tetragonal Ni2PtGe3 (space group P4/mmm, no. 123) was studied in r2SCAN meta-GGA, where its cell volume per atom equals 13.7 Å³/atom. Ca6AgAuGa4 (space group I4/mmm) was studied in DFT (PBEsol), where its cell volume per atom equals 23.5 Å³/atom. Within PET-MAD-S 1.6 (machine-learned potential), MgCdZn2 (space group I4/mmm) is found to have a cell volume per atom of 17.5 Å³/atom. Within DFT (PBEsol), rock-salt CdS (space group Fm-3m) is found to have a cell volume per atom of 19.8 Å³/atom. In the lab, CdS (F-43m) shows a volume of 24.81 Å³/atom (diffraction). Within HSE06 hybrid DFT, In7P2As2Sb3 (space group R3m) (-2.4% uniaxial strain along [0001]) is found to have a cell volume per atom of 30.0 Å³/atom. Within r2SCAN meta-GGA, rhombohedral Y3S2 (space group R-3m, no. 166) is found to have a cell volume per atom of 24.3 Å³/atom. hexagonal GaPt2Hf (space group P6_3/mmc, no. 194) (+0.75% biaxial strain in the (11-20) plane) was studied in SCAN+rVV10, where its cell volume per atom equals 16.5 Å³/atom. Within DFT-LDA, trigonal TiSi2C3 (space group P3m1, no. 156) is found to have a cell volume per atom of 11.0 Å³/atom. Within AM05, MgZn2S3 (space group P3m1) is found to have a cell volume per atom of 20.5 Å³/atom. Within HSE06 hybrid DFT, tetragonal ZnLa2Ca (space group P4/mmm, no. 123) (-0.8% biaxial strain in the (100) plane) is found to have a cell volume per atom of 34.1 Å³/atom. Within DFT (PBEsol), cubic YAgMgCa (space group F-43m, no. 216) (+2.4% uniaxial strain along [110]) is found to have a cell volume per atom of 25.5 Å³/atom. Within DFT (PBEsol), tetragonal Zn3MgO4 (space group P-4m2, no. 115) is found to have a cell volume per atom of 11.8 Å³/atom. Within r2SCAN+D3(BJ), CsKLi2Te2 (space group P4mm) is found to have a cell volume per atom of 32.5 Å³/atom. tetragonal MgAgSbO4 (space group I-4, no. 82) was studied in r2SCAN meta-GGA, where its cell volume per atom equals 17.0 Å³/atom. Within PET-MAD-S 1.6 (machine-learned potential), orthorhombic Ru3WTa (space group Cmcm, no. 63) is found to have a cell volume per atom of 15.3 Å³/atom. Within DFT (PBEsol), trigonal AlGa2Ni2 (space group P-3m1, no. 164) is found to have a cell volume per atom of 13.4 Å³/atom.